Simulation summary

Y2ScInN4 in Pmmm, P = 2.5 GPa
functional: DD-RSH-CAM
calculated band gap: 1.7 eV

Sr2NBr in R3m
functional: GLLB-SC
calculated band gap: 4.1 eV

RbCu2VS4 in Ama2
functional: HSE06
calculated band gap: 2.2 eV
measured: band gap = 1.45 eV (optical measurement)

Mo3W2Al in P4/mmm
functional: HSE06
calculated band gap: 0.0 eV

Cs4ZnP2 in R-3m, -0.8% biaxial strain in the (0001) plane
functional: r²SCAN
calculated band gap: 1.2 eV

Ca2MgNP in P4/mmm
functional: HSE06
calculated band gap: 0.3 eV

MoAs in P-6m2, uniaxial ε_[0001] = -3%, ε_⊥ = 0
functional: HSE06
calculated band gap: 0.0 eV

ZnIn2Se4 in R3m
functional: HSE06+D3(BJ)
calculated band gap: 0.8 eV
measured: ZnIn2Se4 (I-4): band gap = 1.82 eV

InGaPSb in Pmm2
functional: PBEsol+D3(BJ)
calculated band gap: 0.0 eV

BaNiO2 in Cmcm, sheared by +2.4% between the [001] and [010] axes
functional: revTPSS
calculated band gap: 0.7 eV

IrPtAl4 in C2/m
functional: r²SCAN
calculated band gap: 0.0 eV

Na2MgPbSe4 in I-4, P = 1 GPa
functional: DD-r2SCANH
calculated band gap: 2.5 eV

GeTe2 in Fdd2, biaxial ε_∥ = +1.5%, (001) plane
functional: HSE06
calculated band gap: 1.4 eV
measured: GeTe2 (phase not stated): optical gap = 0.7 eV (film, crystallised by annealing at 200 C, 100 nm thick, Tauc plot)

HfTaZn2 in P4/mmm
functional: PBEsol
calculated band gap: 0.0 eV

KNa2VSe4 in I-42m
functional: DD-r2SCANH
calculated band gap: 2.5 eV

Ta4Au in I4/m, biaxial ε_∥ = -1%, (110) plane
functional: HISS
calculated band gap: 0.0 eV